Computed values

| crystal | symmetry | system | functional | atomic volume [A^3/atom] | experimental value |
|---|---|---|---|---|---|
| ordered Sn0.25Ge0.5Si0.25O2 | C2 | (100) biaxial strain, ε = -1.5% | SevenNet-0 (machine-learned potential) | 16.0 | - |
| TaY3O7 | Cmcm | P = 4 GPa | PBEsol | 12.7 | TaY3O7 (C2221) at ambient pressure: volume = 13.17 Å³/atom (diffraction) |